Calculated properties

## rhombohedral LaCoO3
r²SCAN+rVV10 results
enthalpy of formation: -2.6 eV atom⁻¹
experiment: formation enthalpy = -1232 kJ/mol (powder, 298.15 K, acid solution calorimetry)

## Tl3VO4 [#44], [100] axis strained uniaxially by +1.5%
DFT-r2SCAN results
lowest zone-centre optic mode frequency (negative when imaginary): 22.36 cm-1
average high-frequency dielectric constant: 5.188
direction-averaged n(0): 2.278

## HgS [#160]
vdW-DF2 results
computed band gap E_g: 0.0 eV
experiment: HgS (P3121): band gap = 2.1 eV (red form)

## HfTiSn2C4 [P3m1], -3% biaxial strain in the (11-20) plane
DFT (LDA) results
computed band gap E_g: 1.0 eV

## Ba3MgN2O [#123]
DFT-PBEsol results
remark: without LO-TO splitting
top zone-centre optical mode: 635 cm-1

## Mg3MoW2Rh6 [Cmmm]
SOGGA results
average DOS within approximately ±0.4 eV of the Fermi level: 0.593 states/eV per atom
enthalpy of mixing ΔH_mix from the P4/mmm end members MgWRh2 and MgMoRh2: -2.453 meV/atom

## BaPbF6 [#166], constrained to the BaMoF6 lattice
DFT-r2SCAN results
remark: without LO-TO splitting
top zone-centre optical mode: 560 cm-1

## NbRh [#10], at 6 GPa
PET-OMat-S (machine-learned potential) results
lowest zone-centre optic mode frequency (negative when imaginary): 88.56 cm-1

## Ti3Ru [#123]
DFT-r2SCAN results
ab-plane ρ × λ: 7.565 10⁻¹⁶ Ω m²
ρ_0λ along c: 12.49 10⁻¹⁶ Ω m²
total energy with respect to the Immm structure: 46.01 meV/atom

## Sc3NiZn2 [P4/mmm]
PET-OMat-S (machine-learned potential) results
Hill-averaged shear modulus G_H: 38.93 GPa
VRH Young's modulus: 100.5 GPa
C11: 122.3 GPa
C12: 57.45 GPa
C13: 65.19 GPa
C33: 103.3 GPa

## LiAgTe [#187]
vdW-DF3-opt2 results
remark: without LO-TO splitting
top zone-centre optical mode: 165 cm-1

## Au2GaAlO4 [#187]
TASK results
harmonic mean of the directional hole effective masses: 0.567 m_e

## NaCdPO4 [#82], (100) biaxial strain, ε = +1.5%
DFT-r2SCAN results
ε_s: 6

## Au5Zn [P2/m]
DFT-PBEsol results
volume per atom: 17 Å³ per atom

## ScGaF6 [Fm-3m]
DFT-r2SCAN results
enthalpy of formation: -3.6 eV atom⁻¹

## GaPS2Se2 [#1]
DFT-r2SCAN results
harmonic mean of the directional hole effective masses: 0.778 m_e
Hill-averaged shear modulus G_H: 17.09 GPa
VRH Young's modulus: 41.62 GPa
Poisson's ratio from the Hill-averaged bulk and shear moduli: 0.218
polycrystalline longitudinal sound velocity: 3.624 km/s

## InGa5Sb6 [#146]
DFT-PBEsol results
Hill-averaged shear modulus G_H: 27.72 GPa
VRH Young's modulus: 69.98 GPa
C11: 89.75 GPa
C12: 33.09 GPa
C13: 23.11 GPa
C33: 103.5 GPa

## CGe2Si5 [#121]
DFT-r2SCAN results
enthalpy of formation: 0.1 eV atom⁻¹

## NaAlS2 [#122]
DFT (LDA) results
harmonic mean of the directional hole effective masses: 0.689 m_e

## TaNb5S6 [P-31m]
DFT-r2SCAN results
average DOS within approximately ±0.4 eV of the Fermi level: 0.593 states/eV per atom

## Ga2Al3As3Sb2 [#44]
DFT-HSE06 results
computed E_g^dir: 1.416 eV

## Ag4Au2TaNbSe3S5 [#6]
DFT-r2SCAN results
computed band gap E_g: 1.5 eV

## BaCaMo4O8 [#38]
optB86b-vdW+U results
average DOS within approximately ±0.4 eV of the Fermi level: 0.321 states/eV per atom

## Cu2In2Te3S [#5]
DFT-r2SCAN results
enthalpy of formation: -0.4 eV atom⁻¹

## GaSi3C3N [#6]
mBJ results
computed E_g^dir: 4.241 eV

## GeSi7C2 [#160], at 4 GPa
MACE-MPA-0 (machine-learned potential) results
lowest zone-centre optic mode frequency (negative when imaginary): 63.40 cm-1

## Cd4Zn3S6Se [#160], at 3 GPa
DFT-PBEsol results
lowest zone-centre optic mode frequency (negative when imaginary): 22.19 cm-1

## FeMn2CoAl2 [#139]
MACE-MPA-0 (machine-learned potential) results
bulk modulus B_0: 139 GPa

## Sr2As2O2TeSe2 [C2/m]
DFT-r2SCAN results
avg. distance from Te to its 2 NNs: 2.966 Å
avg. distance from Se to its 2 NNs: 2.722 Å

## Tl2HSI [P4mm]
DFT (LDA) results
remark: without LO-TO splitting
top zone-centre optical mode: 2484 cm-1

## Hf4CN [I-4m2]
PET-OMAD-S (machine-learned potential) results
C44: 81.72 GPa
Poisson's ratio from the Hill-averaged bulk and shear moduli: 0.270
polycrystalline longitudinal sound velocity: 4.655 km/s
transverse acoustic velocity v_T in polycrystalline form: 2.613 km/s
θ_D from the mean sound velocity: 344.9 K

## infinite-layer CaCuO2, [110] axis strained uniaxially by -1.5%
DFT-r2SCAN results
volume per atom: 12 Å³ per atom